DFT results

formula, symmetry, case, theory, remark, result, expt.
Pd4SiGe3, #11, -, DFT (r2SCAN), -, atomic volume 15.8 Å³ per atom, -
Li2TaNbO6, #146, "neutral Nb monovacancy (VNb), 40-atom supercell", rVV10, -, net spin magnetisation per cell 5 μB; largest local spin magnetic moment μ_spin 0.797 μB, -
ilmenite CdTiO3, -, "(10-11) surface plane, slab thickness = 13.0 Å", DFT (r2SCAN), -, ionisation energy 6.40 eV, -
Hf2CoCuGe2, R3m, -, hybrid DFT (HSE06), -, calculated energy gap 1.01 eV, -
Li6CdTl5, #156, "Zn substituting for Tl (ZnTl) (site 5 of 5), on 1 of 15 sublattice sites", DFT (PBEsol), -, density of states within about 0.4 eV of the Fermi energy 0.322 states/eV per atom, -
Al2B2Sb3P, Fmm2, -, DFT (PBEsol), -, atomic volume 21.1 Å³ per atom, -
PdNiSi2, #4, "(001) surface plane, slab thickness = 9.3 Å", DFT (PBEsol), -, mean nearest-neighbour distance 2.400 Å; film thickness measured between the outermost atomic centers 7.506 Å; shortest nearest-neighbor distance 2.359 Å, -
TiSSe, P63mc, "sheet, 1 layer", optB88-vdW, -, cleaving energy 0.38 J/m2, -
Au, -, "(110) surface plane, slab thickness = 10.1 Å", DFT (PBEsol), -, WF 5.08 eV, "work function = 5.37 eV (fcc, (110) face)"
chalcopyrite LiGaSe2, -, "Zn substituting for Li (ZnLi), on 1 of 8 sublattice sites", DFT (r2SCAN), -, lattice parameter along the a axis 5.869 Å; c-axis length 10.95 Å; average distance from the impurity site to the 4 nearest atoms 2.478 Å; volume change per atom 1.039 %, -
Ga2AlAs2Sb, #8, "(010) surface plane, slab thickness = 8.4 Å", hybrid DFT (HSE06), -, ionisation energy 5.35 eV, -
HfTiZr2O8, #21, "Sb substituting for Zr (SbZr), on 1 of 6 sublattice sites", DFT (r2SCAN), -, net spin magnetisation per cell 1 μB; largest local spin magnetic moment μ_spin 0.185 μB, -
Sc2AlN3, #36, "(100) surface plane, slab thickness = 10.6 Å", PW91, doubtful: it includes the strain energy of another functional's geometry, E_surf 1.40 J/m2, -
GeSi5C5Sn, #8, "neutral Ge on the Si site (GeSi) (next to 3 C and 1 Ge), 36-atom cell, chemical potentials of the pure elements", DFT (PBEsol), -, formation energy E_f 0.74 eV, -
TiVO4, #7, "(010) surface plane, slab thickness = 13.7 Å", DFT (PBEsol), -, E_surf 0.69 J/m2, -
MgZnSn2O6, R3, "In substituting for Sn (site 2 of 2), 1 in 8", DFT (PBEsol), -, lattice parameter along the a axis 5.298 Å; c-axis length 14.08 Å; average distance from the impurity site to the 6 nearest atoms 2.181 Å; volume change per atom 0.080 %, -
KAlF4, #119, "(100) surface plane, slab thickness = 14.6 Å", PBE+D3(BJ), -, E_surf 0.34 J/m2, -
chalcopyrite CdGeP2, #122, "(110) surface plane, slab thickness = 8.1 Å", DFT (r2SCAN), doubtful: it includes the strain energy of another functional's geometry, E_surf 0.72 J/m2, -
Al2NP, #156, "(11-20) surface plane, slab thickness = 3.5 Å", SCAN, doubtful: it includes the strain energy of another functional's geometry, E_surf 0.43 J/m2, -
HfZrO4, #115, -, B3LYP, -, calculated energy gap 6.20 eV, -
Zr2CN, #166, "(11-20) surface plane, slab thickness = 9.8 Å", DFT (PBEsol), -, WF 3.15 eV, -
MgO, -, "neutral O monovacancy (VO), 54-atom supercell, Mg-rich conditions", PET-MAD-S 1.6 (machine-learned potential), -, formation energy E_f 1.92 eV, -
NbMoS4, #187, "W substituting for Nb (WNb), 1-in-4 doping, with +3% equibiaxial strain parallel to (0001)", PBE+D3(BJ), -, density of states within about 0.4 eV of the Fermi energy 0.304 states/eV per atom, -
BiSbTe3, #11, "nanosheet, 2 monolayers", DFT (LDA), -, ionisation energy 5.17 eV, -
hexagonal close-packed Ir, -, "(11-20) surface plane, slab thickness = 5.5 Å", SevenNet-l3i5 (machine-learned potential), -, E_surf 2.54 J/m2, -
TaW, Pm-3m, "neutral Ta vacancy, 32-atom cell, Ta-rich", SevenNet-l3i5 (machine-learned potential), -, formation energy E_f 3.53 eV, -
W2Mo, #139, "Fe substituting for W (FeW), on 1 of 18 sublattice sites", r²SCAN+rVV10, -, density of states within about 0.4 eV of the Fermi energy 0.652 states/eV per atom, -
WN, #156, "neutral H interstitial (H_i), 36-atom supercell", DFT (LDA), -, density of states within about 0.4 eV of the Fermi energy 0.606 states/eV per atom, -
CdHg2S3, #156, -, DFT (PBEsol), -, atomic volume 25.3 Å³ per atom, -
HgZnSeTe, #156, "(11-20) surface plane, slab thickness = 8.6 Å", SCAN, -, EA 4.37 eV, -
CuAl, #123, "(110) surface plane, slab thickness = 8.2 Å", RPBE+D3, -, density of states within about 0.2 eV of the Fermi energy 0.383 states/eV per atom, -
Ga3TeSe2, #8, "nanosheet, layer number N = 1", PBE+D3(BJ), -, mean nearest-neighbour distance 2.496 Å; out-of-plane distance between the outermost atoms 5.230 Å; lattice parameter along the a axis 3.887 Å; cell length b 20.08 Å, -